{"compound": "LaYS3", "space_group": "P3m1", "system": "+2.4% uniaxial strain along [0001]", "method": "HSE06", "computed energy band gap [eV]": 2.92, "experiment": "unstrained LaYS3 (P21/m): band gap = 2.0 eV (at an unstated temperature)"}
{"compound": "Tl₂AgAsI₆", "space_group": "Fm3̄m, no. 225", "system": "at p = 2 GPa", "method": "GLLB-SC", "computed energy band gap [eV]": 0.47}